Computed values

NbO2 in I41/a was studied in a learned potential, on slabs that it relaxed and DFT didn't, where its mean surface energy of the equilibrium shape, from slabs that a learned potential relaxed and DFT didn't equals 1.50 J/m², its share of the equilibrium shape on its main form of face, from slabs that a learned potential relaxed and DFT didn't equals 41 %, its flatness of the equilibrium shape, from slabs that a learned potential relaxed and DFT didn't equals 1, its elongation of the equilibrium shape, from slabs that a learned potential relaxed and DFT didn't equals 1.07 and its sphericity of the equilibrium shape, from slabs that a learned potential relaxed and DFT didn't equals 0.93. Within PBEsol, K2MoO4 in Fddd is found to have a magnetic moment of 0.0 μB per atom. Pt6AuSb in Fm-3m was studied in r2SCAN+rVV10, where its volume equals 16 Å³ per atom. InAs was studied in HSE06, where its theoretical band gap equals 0.4 eV. In the lab, InAs (F-43m) shows a band gap of 0.36 eV. SnO2 in Pnma was studied in the study of doping limits (r2SCAN, against HSE06's band edges), where its p-type doping limit above the valence-band top equals 1.12 eV and its n-type doping limit below the conduction-band bottom equals -2.03 eV. Within r2SCAN+rVV10, the (100) surface plane of BaGa2SiTe6 in I422 is found to have a surface energy of 0.3 J/m². Cs2CdS2 in Ibam was studied in r2SCAN+rVV10, where its density equals 4.29 g/cm³, its energy above competing phases equals -37 meV/atom and its cohesive energy equals 3.03 eV/atom. ZrCd2 in I4/mmm was studied in r2SCAN, where its density equals 8.27 g/cm³, its energy above competing phases equals -5 meV/atom, its cohesive energy equals 2.75 eV/atom and its states at Fermi level equals 0.55 per eV per atom. Within r2SCAN, Ho2Ni2Pb in Cmmm is found to have a density of 10.69 g/cm³, an energy above competing phases of 0 meV/atom and a states at Fermi level of 0.58 per eV per atom. Within PBE, the Σ5(310) symmetric tilt grain boundary of V doped with C is found to have a segregation energy of -1.52 eV per solute, an embrittling potency of -1.20 eV per solute, a segregation energy of the least bound solute of -1.52 eV and a boundary expansion of 0.234 Å. Within r2SCAN+rVV10, Ra2Ca2Bi2O in I4/mmm is found to have a volume of 33 Å³ per atom. The (111) surface plane of LiLa3 in Pm-3m was studied in PBE, where its work function equals 3.0 eV. Pd3Tl in Fm-3m was studied in r2SCAN, where its volume equals 17 Å³ per atom. When Pd3Tl (I4/mmm) is measured, the volume is 16.11 Å³/atom (diffraction). KCuSc2Te4 in R3m was studied in r2SCAN+rVV10, where its volume equals 29 Å³ per atom. MgCl2 in R-3m was studied in HSE06+D3, where its formation energy equals -2.1 eV per atom. In experiments on MgCl2 (R-3m), the formation enthalpy is -641.7 kJ/mol (298 K, reviewed thermochemical data). The (101) surface plane of BaAuSn3 in I4mm was studied in PBE, where its surface energy equals 0.5 J/m². Within VASP (PBE+U), the Au(100)/MgO/NiO heterostructure at a strain of +1.5% is found to have a work function of 4.31 eV, an ordering energy of 41.3 meV and a work of separation of 0.383 J/m². PbHfF8 in C2/m was studied in r2SCAN+rVV10, where its volume equals 13 Å³ per atom. Sr3In2O5Br2 in I4/mmm was studied in HSE06, where its theoretical band gap equals 3.2 eV. Within VASP (RPBE), Pd(111) with a surface layer of Pd3Zn (T = 180 °C, strain = +2%) is found to have a d-band centre of -1.45 eV, a lowest exchange energy with the second layer of -0.27 eV, a CO adsorption energy of -1.78 eV and a C-O stretch of atop CO of 2057 cm⁻¹. Cs2Cu5Au12 in R-3m was studied in PBE, where its magnetic moment equals 0.0 μB per atom. Within our DFT code (r2SCAN), Ga-doped (10^19.5 cm⁻³) GeSi with x_Si = 10% and a growth temperature of 600 °C is found to have a log10 of the holes per cm³ of 19.50, an acceptor level of 0.0116 eV, a log10 of the solubility per cm³ of 20.71 and a supersaturation of -0.582 eV. Sc2RuTl in P4/mmm was studied in r2SCAN+rVV10, where its volume equals 19 Å³ per atom. Within HSE06 defect energies with mass action, 650 °C-annealed MoTe2 with a MoSe2 content of 10% and niobium doping of 10^20.2 cm⁻³ (growth conditions: 800 °C, anion share 0.6, 10^−0.5 bar hydrogen) is found to have a log10 of the holes per cm³ of 19.66, a log10 of the solubility per cm³ of 21.06 and a supersaturation of -0.420 eV.